Simulation summary

La2SnN2S2 (No. 187) was studied in r2SCAN, where its cell volume per atom equals 20.5 Å³ per atom.
MgSnAs2 (No. 160) (under uniaxial strain of +3% in the [0001] direction) was studied in PBE, where its lattice parameter a equals 4.318 Å, its cell parameter along the c axis equals 21.70 Å, its density ρ equals 4.164 g/cm³, its average distance from each atom to its closest neighbor equals 2.621 Å, its shortest Sn nearest-neighbour distance equals 2.586 Å and its maximum first-shell Sn–neighbour separation r_max equals 2.758 Å.
In5P2As2Sb (No. 44) (biaxially strained by +3% in the (001) plane, cell otherwise fixed) was studied in LDA, where its strain energy equals 19.17 meV/atom and its mean in-plane stress σ∥ (positive = tensile) equals 3.465 GPa.
Within PW91, InGa2AlAs4 (No. 115) (under uniaxial strain of -2.4% in the [100] direction) (remark: doubtful: the gap is so narrow that the bands may be crossed or inverted) is found to have a theoretical energy band gap of 0.12 eV.
Within HSE06, ZrTiO4 (No. 119) (biaxially strained by +0.8% in the (001) plane) is found to have a theoretical energy band gap of 3.54 eV. As measured, unstrained ZrTiO4 (alloy, Pbcn) has a band gap of 3.65 eV (diffuse reflectance at room temperature).
Within rev-vdW-DF2, Ru3Pt2Ni3 (P4mm) is found to have an enthalpy of formation of 0.02 eV per atom.
Within LDA, RuFe2Pt (P4/mmm) (remark: doubtful: it includes the strain energy of another functional's geometry) is found to have an enthalpy of formation of 0.01 eV per atom.
Within PBE, Mn15Fe8B6 (No. 225) is found to have a maximum atom-resolved spin moment of 2.730 Bohr magnetons.
Within CHGNet 0.3.0 (machine-learned potential), InGa4Al3Sb8 (R3m) (at 1 GPa) is found to have a cell volume per atom of 29.9 Å³ per atom.
ZrAg (No. 166) was studied in LDA, where its cell volume per atom equals 18.7 Å³ per atom. When ZrAg (P4/nmm) is measured, the volume is 19.85 Å³/atom (diffraction).
Within PBE, Ti3HfCN3 (No. 38) (biaxially strained by +0.75% in the (100) plane) is found to have a cell volume per atom of 10.5 Å³ per atom.
hexagonal-diamond Ge (No. 194) (under uniaxial strain of -2.25% in the [11-20] direction) was studied in PBEsol (remark: without LO-TO splitting), where its top zone-centre optical mode equals 294 cm-1. In experiments on unstrained Ge (4-layer polytype, P63/mmc), the highest zone-centre phonon is 299 cm⁻¹ (powder, Raman).
Within SevenNet-l3i5+D3(BJ) (machine-learned potential), LiCu2SbI6 (No. 83) is found to have a cell volume per atom of 34.9 Å³ per atom.
perovskite AgMgF3 was studied in LDA (remark: without LO-TO splitting), where its top zone-centre optical mode equals 597 cm-1.
Within SevenNet-0 (machine-learned potential), PtPd3CuAl3 (No. 99) (biaxially strained by -3.6% in the (100) plane) is found to have a cell volume per atom of 14.3 Å³ per atom.
ZrNbP (Pnma) (+1.2% biaxial strain in the (001) plane) was studied in PET-MAD-S 1.6 (machine-learned potential), where its strain energy equals 4.564 meV/atom and its mean in-plane stress σ∥ (positive = tensile) equals 3.476 GPa.
Within PBE, Mg2SSe (R3m) (remark: doubtful) is found to have a minimum optical phonon frequency ω_min at the Γ point (imaginary modes negative) of 70.01 cm-1.
Within PBEsol, HfZrTi2Si4 (No. 47) is found to have a lattice parameter a of 3.737 Å, a unit-cell parameter b of 4.443 Å, a cell parameter along the c axis of 7.600 Å, a density ρ of 6.287 g/cm³ and an average distance from each atom to its closest neighbor of 2.629 Å.
RhCo11 (No. 25) (under 10 GPa) was studied in PBEsol, where its cell volume per atom equals 10.3 Å³ per atom.
Within PBE, tetragonal YOCl (No. 129) is found to have an electron effective mass m* of 0.58 m_e.
NaLiSbNbS6 (No. 146) was studied in PBE, where its cell volume per atom equals 25.5 Å³ per atom.
Within PBE, TiTaNb5N7 (No. 107) is found to have an enthalpy of formation of -1.11 eV per atom.
TiAl (No. 65) (constrained to the MoAl lattice) was studied in r2SCAN, where its minimum optical phonon frequency ω_min at the Γ point (imaginary modes negative) equals 140.5 cm-1.
Within MS2, Pb3GeSn2 (No. 44) is found to have a density of states within about 0.2 eV of the Fermi energy of 0.179 states/eV per atom.
Lu2Ru3Fe3Si4 (No. 10) was studied in revPBE+U, where its density of states within about 0.4 eV of the Fermi energy equals 0.755 states/eV per atom, its spin polarization near EF equals -35.11 % and its maximum atom-resolved spin moment equals 1.478 Bohr magnetons.
WMoS3Se (P3m1) (+3% uniaxial strain along [1-100]) was studied in LDA, where its theoretical lowest direct bandgap equals 1.272 eV.
Within PBE+D3(BJ), Bi4S3Te3 (No. 160) (biaxially strained by +1% in the (0001) plane) is found to have a strain energy of 1.410 meV/atom and a mean in-plane stress σ∥ (positive = tensile) of 0.779 GPa.
Rb2PtH6 (No. 225) (constrained to the Cs2PtH6 lattice) was studied in PBEsol, where its minimum optical phonon frequency ω_min at the Γ point (imaginary modes negative) equals 57.63 cm-1, its one-third of the trace of the high-frequency dielectric tensor equals 2.611, its polarization-averaged long-wavelength refractive index equals 1.616 and its extraordinary minus ordinary refractive index equals 0.000.
Within PBEsol, NbP (I41md) is found to have a lattice parameter a of 3.319 Å, a cell parameter along the c axis of 11.29 Å, a density ρ of 6.617 g/cm³, an average distance from each atom to its closest neighbor of 2.518 Å, a shortest P nearest-neighbour distance of 2.518 Å and a maximum first-shell P–neighbour separation r_max of 2.524 Å. Experimentally, NbP (I41md) has a = 3.334, c = 11.378 Å (β, NbAs type) and a density of 6.5 g/cm³ (tetragonal, 298 K).
tetragonal WSi2 (No. 139) was studied in PBEsol, where its cell volume per atom equals 13.4 Å³ per atom. Experiment gives it a volume of 13.48 Å³/atom (diffraction).
CsCdClI2 (No. 47) (biaxially strained by -1% in the (010) plane) was studied in PBE, where its maximum first-shell Cs–neighbour separation r_max equals 4.442 Å and its out-of-plane strain normal to (010) equals 0.594 %.
TiNbCl6 (No. 225) (under 1 GPa) was studied in PBEsol, where its cell volume per atom equals 26.5 Å³ per atom.